Formula & Symmetry & System & Theory & Result & observed \\
\hline
GaAlO3 & R3c & at 5 GPa & DFT-PBEsol & mean electron mass 0.34 m_e & - \\
SiSb2 & Pa-3 & - & DFT-PBEsol & volume 24.3 Å³/atom & - \\
Ni2LaP2 & #139 & - & DFT-PBE & volume 15.5 Å³/atom & volume = 15.47 Å³/atom (diffraction) \\
ZnSiPAs & #156 & - & PBE+D3 & energy of formation -0.19 eV/atom & - \\
PtCu3 & P4/mmm & - & DFT (LDA) & energy of formation -0.08 eV/atom & PtCu3 (Pm-3m): formation enthalpy = -43.2 kJ/mol \\
Na2Si2O5 & #37 & (001) plane strained biaxially by +0.5% & DFT (r2SCAN) & energy relative to the unstrained cell 0.312 meV/atom; mean in-plane stress, positive in tension 0.825 GPa & - \\
ZnMgO2 & #8 & at 6 gigapascals & DFT-PBEsol & lowest optical phonon at the zone centre (negative if imaginary) 102.3 cm⁻¹ & - \\
wurtzite BeSe & P63mc & +3% biaxial strain in the (0001) plane, other dimensions held & DFT-PBEsol & mean distance to the nearest neighbour 2.250 Å; shortest distance from Be to its first shell of neighbours 2.250 Å; longest distance from Be to its first shell of neighbours 2.274 Å & - \\